DFT results

Crystal & Space group & System & Theory & Result & experiment \\
\hline
TeSe5 & No. 5 & (100)-oriented surface, 10.5 Å film & PBE0@PBE & computed VBM–CBM gap 1.96 eV & - \\
SiCO4 & No. 9 & (010)-oriented surface, 3.9 Å film & PBE+D3 & conduction band minimum below the vacuum level 2.24 eV & - \\
SnSi7C6Ge2 & No. 6 & antimony incorporated on the silicon sublattice (Sb_Si) (site 4 of 7), 1 in 14 & PBEsol & N(E) within ~0.4 eV of EF 0.154 states/eV per atom & - \\
InSbSe3 & No. 160 & - & PBE+D3(BJ) & enthalpy of formation -0.39 eV atom⁻¹ & - \\
MoNbN2 & No. 187 & (11-20)-oriented surface, 5.8 Å film & PBEsol & mean nearest-neighbour distance 2.080 Å; height difference between the highest and lowest nuclei in the film 4.207 Å; minimum atomic pair distance r_min 2.032 Å & - \\
Pb3Ba & No. 166 & - & MS2 & N(E) within ~0.4 eV of EF 0.503 states/eV per atom & - \\
Mn2V2O7 & C2/m & - & PBEsol & cell parameter a 6.242 Å; unit cell dimension b 8.629 Å; cell length c 5.009 Å & a = 6.713, b = 8.725, c = 4.969 Å (beta, monoclinic, diffraction, on the paper's own axes) \\
In3PAsSb & No. 44 & - & MACE-MPA-0+D3(BJ) (machine-learned potential) & volume 29.6 Å³ per atom & - \\
AlGa5N6 & No. 8 & neutral vacancy on the gallium sublattice (V_Ga) (site 1 of 5), 24-atom cell & PBE & largest atomic spin magnetic moment 0.484 μB & - \\
ordered Ta0.375Nb0.625 & No. 47 & - & optB88-vdW & volume 18.1 Å³ per atom & - \\
cubic palladium diselenide & - & (001)-oriented surface, 9.4 Å film & r²SCAN & γ_surf 0.26 J m⁻² & - \\
Al4Sb3As & P-43m & - & HSE06@PBE & computed VBM–CBM gap 1.33 eV & - \\
Au2P3 & C2/m & neutral P vacancy (3-fold site), 30-atom cell & PBE+D3(BJ) & computed energy separation between the highest filled and lowest empty states 0.000 eV & - \\
aluminium nitride & - & (10-10)-oriented surface, 8.1 Å film & PBEsol & computed VBM–CBM gap 2.61 eV & bulk AlN (P63mc): band gap 6.02 eV (298 K, direct) \\
NbTa2Si6 & - & (001) film, about 13 Å thick ({0001} on the underlying hexagonal axes), with Hf for the outermost Ta & PBE & N(E) within ~0.2 eV of EF 0.575 states/eV per atom & - \\
ordered Na1.75Li0.25O & No. 215 & - & PBE & density ρ 2.316 g/cm^3; mean nearest-neighbour distance 2.355 Å; cell parameter a 5.499 Å; average distance between Li and its 4 nearest neighbours 2.302 Å; average distance between Na and its 4 nearest neighbours 2.393 Å & - \\